DFT results

Within DFT-PBE, a 2D slab of ReNbS$_4$ (remark: without LO-TO splitting) is found to have a maximum zone-center phonon frequency (no LO-TO splitting) of 438 1/cm.

hexagonal PdNi$_3$ (space group P6$_3$/mmc) was studied in MEAM (force field) (remark: without LO-TO splitting), where its maximum zone-center phonon frequency (no LO-TO splitting) equals 272 1/cm.

rhombohedral SnCoCuAg (space group R3m) was studied in PET-OMat-S (machine-learned potential) (remark: without LO-TO splitting), where its maximum zone-center phonon frequency (no LO-TO splitting) equals 195 1/cm.

Within DFT-PBE, trigonal ZnCd$_2$S$_2$Se (space group P3m1) (+3.6% strain along the [11$\bar{2}$0] axis, no transverse cell relaxation) (remark: without LO-TO splitting) is found to have a maximum zone-center phonon frequency (no LO-TO splitting) of 292 1/cm.

Within DFT-PBEsol, trigonal ordered Cd$_{0.5}$Zn$_{0.5}$O (space group P3m1) (remark: without LO-TO splitting) is found to have a maximum zone-center phonon frequency (no LO-TO splitting) of 550 1/cm.

PdPt2Se3 (space group Cmc21) was studied in PET-MAD-S 1.6 (machine-learned potential) (remark: without LO-TO splitting), where its maximum zone-center phonon frequency (no LO-TO splitting) equals 269 1/cm.

Within PET-OMat-S (machine-learned potential), δ-WN (remark: without LO-TO splitting) is found to have a maximum zone-center phonon frequency (no LO-TO splitting) of 388 1/cm.

trigonal GaCuO$_2$ (space group P3m1) was studied in MACE-MPA-0 (machine-learned potential) (remark: without LO-TO splitting), where its maximum zone-center phonon frequency (no LO-TO splitting) equals 556 1/cm. As measured, GaCuO2 (rhombohedral delafossite, R-3m) has a highest zone-centre phonon of 729 cm⁻¹ (Raman spectroscopy).

cubic MgCaBaTeO$_6$ (space group F$\bar{4}$3m) was studied in DFT-PBEsol (remark: without LO-TO splitting), where its maximum zone-center phonon frequency (no LO-TO splitting) equals 768 1/cm.

Within PET-OMAD-S (machine-learned potential), monoclinic Zr$_3$CN$_2$ (space group C2/m) (remark: without LO-TO splitting) is found to have a maximum zone-center phonon frequency (no LO-TO splitting) of 589 1/cm.

Within GFN1-xTB (tight binding), orthorhombic B$_4$P$_2$AsSb (space group Pmm2) (+2% strain along the [001] axis, no transverse cell relaxation) (remark: without LO-TO splitting) is found to have a maximum zone-center phonon frequency (no LO-TO splitting) of 722 1/cm.

Within SevenNet-0 (machine-learned potential), ordered Ba0.5Ca0.5NbO3 (space group Amm2, No. 38) (remark: without LO-TO splitting) is found to have a maximum zone-center phonon frequency (no LO-TO splitting) of 622 1/cm.